PBE run on orthorhombic RuCoPdNi (space group Pmmm, No. 47), (001) plane strained biaxially by -1.5% finished: calculated E_gap = 0.00 eV
LAK run on rock salt LaN finished: calculated E_gap = 0.52 eV
PBEsol run on β-Si3N4 (space group P63/m), -2.4% biaxial strain in the (10-10) plane finished: calculated E_gap = 4.34 eV; vs observed: unstrained Si3N4 (amorphous): band gap = 5.0 eV (298 K)
rSCAN run on cubic Sr2AlSbO6 (space group Fm-3m, No. 225) finished: calculated E_gap = 2.45 eV
PBEsol run on tetragonal HfSn3O8 (space group P-4m2, No. 115), constrained to the HfZr3O8 lattice finished: calculated E_gap = 1.42 eV
LDA run on cubic ordered Ga0.75Al0.25N (space group P-43m, No. 215), +0.5% [111] uniaxial strain finished: calculated E_gap = 2.45 eV; vs observed: Ga0.75Al0.25N (alloy, P63mc): band gap = 3.95 eV (film, 106 nm, 300 K, spectroscopic ellipsometry)
PBE run on orthorhombic NbAg (space group Cmmm, No. 65) finished: calculated E_gap = 0.00 eV
optB88-vdW run on hexagonal SbTaBi2I2 (space group P-6m2, No. 187) finished: calculated E_gap = 0.00 eV
PBEsol run on rhombohedral TiBiFe2O6 (space group R3, No. 146), ε_biax = +2% in the (0001) plane, all other strains zero finished: calculated E_gap = 0.00 eV
HSE06@PBE run on tetragonal SeO2 (space group P41212, No. 92) finished: calculated E_gap = 3.40 eV
r2SCAN0 run on cubic SrTiO3 (space group Pm-3m), +1% uniaxial strain along [001] finished: calculated E_gap = 4.22 eV; vs observed: unstrained SrTiO3 (Pm-3m): band gap = 3.2 eV (bulk)
PBE run on orthorhombic BaCa2Ti3O9 (space group Cmmm, No. 65), under 3 GPa pressure finished: calculated E_gap = 1.84 eV
HSE06@PBE run on trigonal GeBi3SbTe7 (space group P3m1, No. 156), (0001) plane strained biaxially by +3% (remark: doubtful: the step to a band edge, which was taken from another method's bands, may not hold here) finished: calculated E_gap = 0.37 eV
PBE run on orthorhombic NaMgHBr2 (space group Pmmm, No. 47), under 2 GPa pressure finished: calculated E_gap = 3.84 eV
B3LYP run on rock salt ScN, (001) plane strained biaxially by -1.5% finished: calculated E_gap = 1.31 eV; vs observed: unstrained ScN (Fm-3m): band gap = 0.9 eV
HSE06@PBE run on Cd3TeO6 (space group P21/c), +3% biaxial strain in the (010) plane finished: calculated E_gap = 1.94 eV
HSE06 run on litharge (PbO) finished: calculated E_gap = 1.90 eV; vs observed: band gap = 1.92 eV (α-PbO litharge, tetragonal)
PBEsol run on hexagonal Pt6TiSi2 (space group P-6, No. 174), (0001) plane strained biaxially by -1% finished: calculated E_gap = 0.00 eV
HSE03 run on tetragonal Bi2OSI2 (space group P-4m2, No. 115) finished: calculated E_gap = 1.69 eV
PBEsol run on monoclinic HfSnGe4Si2O16 (space group Cm, No. 8) finished: calculated E_gap = 2.08 eV
PBEsol run on tetragonal Sr2ZrRuO6 (space group I4/m, No. 87), constrained to the Sr2HfZrO6 lattice finished: calculated E_gap = 0.00 eV
GW (G0W0@LDA) run on cubic TiO2 (space group Fd-3m, No. 227) finished: calculated E_gap = 5.64 eV; vs observed: TiO2 (anatase, I41/amd): band gap = 3.2 eV (bulk value)
r2SCANh run on tetragonal ZrGeO4 (space group P-4m2, No. 115), constrained to the ZrTiO4 lattice finished: calculated E_gap = 1.89 eV
r2SCAN+rVV10 run on cubic KLaHfTiO6 (space group F-43m, No. 216), under 3 GPa pressure finished: calculated E_gap = 2.87 eV
LDA+U run on orthorhombic Ni2OSI2 (space group Pmm2, No. 25) finished: calculated E_gap = 0.00 eV
PBEsol run on perovskite-type RbNbO3 (space group Amm2, No. 38), (001) plane strained biaxially by +1% finished: calculated E_gap = 2.14 eV
HSE06+D3(BJ) run on orthorhombic RbKAl2H8 (space group Cmmm, No. 65) finished: calculated E_gap = 3.38 eV
r2SCAN run on monoclinic ZrTi5N6 (space group C2/m, No. 12), (001) plane strained biaxially by +2% finished: calculated E_gap = 0.00 eV
PBE0@PBE run on trigonal AlBN2 (space group P-3m1, No. 164), under 1 GPa pressure finished: calculated E_gap = 4.08 eV
PBEsol run on hexagonal ordered Hf0.25Zr0.75N (space group P-6m2, No. 187), (0001) plane strained biaxially by -2.25% finished: calculated E_gap = 0.00 eV
GW (G0W0@PBE) run on cubic SrHF (space group F-43m, No. 216), (001) plane strained biaxially by -0.75% finished: calculated E_gap = 7.38 eV
r2SCANh run on tetragonal ScPb2SbO6 (space group P4/mmm, No. 123) (remark: doubtful: the step to a band edge, which was taken from another method's bands, may not hold here) finished: calculated E_gap = 3.42 eV